First-principles data

## ordered Sn0.25Si0.75O2 (Immm, #71), +3% biaxial strain parallel to (010), zero out-of-plane strain
hybrid DFT (HSE06) results
calculated band gap: 4.64 eV

## Na3OCl (Pm-3m), -2% biaxial strain in the (001) plane
MACE-MPA-0+D3(BJ) (machine-learned potential) results
energy relative to the unstrained cell: 3.651 meV/atom
mean in-plane stress, positive in tension: -1.681 GPa

## TaNbRu2 (P4/mmm)
PET-OMat-S (machine-learned potential) results
energy of formation: -0.26 eV/atom

## NbSnS4 (C2/m, #12), +0.8% biaxial strain parallel to (100)
PBE+D3(BJ) results
volume: 21.2 Å³/atom

## Pt2BeGa (Fm-3m)
DFT-PBEsol results
energy of formation: -0.55 eV/atom

## ordered Ga0.5Al0.5As0.5Sb0.5 (P3m1, #156), -0.8% biaxial strain parallel to (0001)
DFT-PBE results
lowest optical phonon at the zone centre (negative if imaginary): 49.71 cm⁻¹

## MnCoNi6 (C2/m, #12), -1% biaxial strain parallel to (001)
MEAM (force field) results
energy relative to the unstrained cell: 2.039 meV/atom
mean in-plane stress, positive in tension: -2.962 GPa

## cryolite-type Na3ScCl6, -0.8% biaxial strain parallel to (001)
DFT-PBE results
energy relative to the unstrained cell: 0.427 meV/atom
mean in-plane stress, positive in tension: -0.350 GPa

## TiSi5C6 (R3, #146)
GFN1-xTB (tight binding) results
remark: doubtful
mean electron mass: 8.77 m_e

## Hf5TiN6 (P-3m1)
r²SCAN+SOC results
density of states within about 0.4 eV of the Fermi level: 0.312 states/eV per atom

## zinc-blende GaP
MACE-MPA-0+D3(BJ) (machine-learned potential) results
remark: without LO-TO splitting
top optical phonon: 342 cm-1
measured: highest zone-centre phonon 365 cm⁻¹ (zincblende, quoted experimental phonon frequency)

## MoReS2Se2 (Pm, #6)
PBE+D3(BJ) results
calculated band gap: 0.00 eV